Simulation summary

iridium by r²SCAN → cell volume per atom 14.3 Å³/atom; vs experiment: volume = 14.15 Å³/atom (diffraction)